Calculated properties

compound  symmetry  system  functional  volume [Å³ per atom]  observed
NbSiC2  P63mc  -  DFT (r2SCAN)  12.3  -
Al2SbBi  P4mm  -  PBE+D3(BJ)  26.6  -
hexagonal MoReSe₄  P6̄m2, no. 187  under an applied pressure of 1.5 GPa  PBE+D3(BJ)  18.8  -
tetragonal ordered Mo₀.₅W₀.₅O₃  P4mm, no. 99  -  PET-MAD-S 1.6 (machine-learned potential)  14.1  -
trigonal Cd₂HgS₂Se  P3m1, no. 156  -  PET-OMAD-S (machine-learned potential)  26.0  -
Hf2SnSiO8  I-4m2  -1% biaxial strain in the (001) plane  DFT (PBEsol)  11.8  -
rhombohedral MgCr₄O₈  R3̄m, no. 166  -  MACE-MPA-0 (machine-learned potential)  11.2  -
cubic Cu₃TaTe₄  P4̄3m, no. 215  -  PET-OMAD-S (machine-learned potential)  25.2  -
monoclinic In₃Ga₃S₂Se₄  Cm, no. 8  ε_[100] = -3%, uniaxial  DFT-LDA  24.4  -
tetragonal Ba₂IrO₄  I4/mmm, no. 139  -  DFT-LDA  14.5  -
LiNbO3-type MnTiO₃  -  biaxial ε∥ = +3%, (0001) plane  rigid-ion Morse (force field)  11.2  unstrained MnTiO3 (R-3): volume = 10.89 Å³/atom (diffraction)
rhombohedral Al₂NP  R3m, no. 160  -  PBE+D3(BJ)  14.9  -